Simulation summary

We ran HSE06 on a Sᵢ⁰ center in potassium tantalum sulfide KTaS₅ (space group P2₁/c, #14) (56-atom supercell) and found that its theoretical widest gap in the density of states around E_F is 2.284 eV and its theoretical gap between the highest occupied and lowest unoccupied levels is 2.284 eV. We ran HSE06 on an AgBi₂O₃F(010) slab (space group P2₁/m, #11) (3.5 Å thick) and found that its theoretical E_g is 3.81 eV. When a Pb₂SnSSe₂(010) slab (space group Imm2, #44) (12.0 Å thick) is calculated with HSEsol, the theoretical E_g is 1.46 eV. Measurements on FeSn2 (I4/mcm) find an ordered moment of 1.7 μB (for Fe, at 5 K). We ran r²SCAN+rVV10 on FeSn2 (space group I4/mcm) (remark: not the ground state) and found that its mean density of states in a window of roughly ±0.4 eV centred on E_F is 0.490 states/eV per atom, its spin polarisation near the Fermi level is -15.41 % and its largest local magnetic moment (spin contribution) is 2.384 μB. We ran r²SCAN+SOC on Ti₆PdIn intermetallic (space group Pm-3, #200) and found that its mean density of states in a window of roughly ±0.4 eV centred on E_F is 1.188 states/eV per atom. When Au₈ZnAl₂ intermetallic (space group P-1, #2) is calculated with SOGGA, the mean density of states in a window of roughly ±0.4 eV centred on E_F is 0.242 states/eV per atom. When the (11-20) face of La₆RhCo intermetallic (space group R-3, #148) (10.1 Å thick) is calculated with HSE06, the mean density of states in a window of roughly ±0.2 eV centred on E_F is 0.876 states/eV per atom. When LaY2Fe9 (space group R-3m) is calculated with r2SCAN, the mean density of states in a window of roughly ±0.4 eV centred on E_F is 0.927 states/eV per atom, the spin polarisation near the Fermi level is -66.42 % and the largest local magnetic moment (spin contribution) is 2.666 μB. We ran PBEsol on In₂Ga₃P₂Sb₃ (space group Cm, #8) (remark: without LO-TO splitting) and found that its highest Γ-point phonon frequency is 341 cm-1. When a Lu_La center (site 1 of 4) in H-type La₂Si₂O₇ (space group P-1, #2) (sublattice concentration 1/8) is calculated with HSE06, the theoretical widest gap in the density of states around E_F is 6.665 eV and the theoretical gap between the highest occupied and lowest unoccupied levels is 6.665 eV. When a neutral H interstitial in Cu9ZnGa2 (space group P4/mmm) (48-atom cell) is calculated with PBEsol, the mean density of states in a window of roughly ±0.4 eV centred on E_F is 0.280 states/eV per atom. When an Oᵢ⁰ center in TlGeVCl₆ (space group P312, #149) (27-site supercell, all Δμ = 0 relative to the elemental phases) is calculated with r²SCAN+rVV10 (remark: doubtful: it includes the strain energy of another functional's geometry), the ΔE_f is -0.05 eV. We ran r2SCAN on a Bᵢ⁰ center in Pd₂AuAg₂In₂ intermetallic (space group C2/m, #12) (28-atom supercell) and found that its mean density of states in a window of roughly ±0.4 eV centred on E_F is 0.283 states/eV per atom. When an Ag_Pb center (site 1 of 2) in Pb₂VO₂F₅ (space group P-1, #2) (sublattice concentration 1/8) is calculated with r2SCAN, the net spin magnetic moment per cell is 1 μB and the largest local magnetic moment (spin contribution) is 0.506 μB. We ran r2SCAN on a Pbᵢ⁰ center in Pb₃Sn₂S₄Se (space group Imm2, #44) (30-atom supercell) and found that its theoretical gap between the highest occupied and lowest unoccupied levels is 0.158 eV. We ran r²SCAN+SOC on Sb substituting for Sn in Ag3In4Sn (space group P3m1) (1 in 4) (remark: doubtful: it includes the strain energy of another functional's geometry) and found that its ΔE_sub is 0.00 eV.